{"formula": "CoNi2", "sg": "I4/mmm", "xc": "r2SCAN", "d(log moment)/d(log volume)": 0.45, "hydrostatic bulk modulus [GPa]": 224}
{"formula": "TiCo3Zn2", "sg": "Cmmm", "xc": "r2SCAN", "d(log moment)/d(log volume)": 2.36, "hydrostatic bulk modulus [GPa]": 146}
{"formula": "Ti₅Ga₃", "sg": "I4/mcm", "xc": "r2SCAN", "d(log moment)/d(log volume)": 0.98, "hydrostatic bulk modulus [GPa]": 123}
{"formula": "BaCaSb", "sg": "P4/nmm", "xc": "r²SCAN+rVV10", "d(log moment)/d(log volume)": 0.27, "hydrostatic bulk modulus [GPa]": 30.8}
{"formula": "Hf₆FeSn₂", "sg": "P6̄2m", "xc": "r2SCAN", "d(log moment)/d(log volume)": 3.57, "hydrostatic bulk modulus [GPa]": 123}
{"formula": "V₄Mn₃Ir", "sg": "Pmmm", "xc": "r2SCAN", "d(log moment)/d(log volume)": 1.58, "hydrostatic bulk modulus [GPa]": 124}
{"formula": "Ba4Zn3Ge", "sg": "Pmm2", "xc": "r2SCAN", "d(log moment)/d(log volume)": -0.46, "hydrostatic bulk modulus [GPa]": 18.4}
{"formula": "L12 Ti₃Al", "measured": "Ti3Al (P63/mmc): bulk modulus = 113 GPa", "xc": "r2SCAN", "d(log moment)/d(log volume)": 7.23, "hydrostatic bulk modulus [GPa]": 108}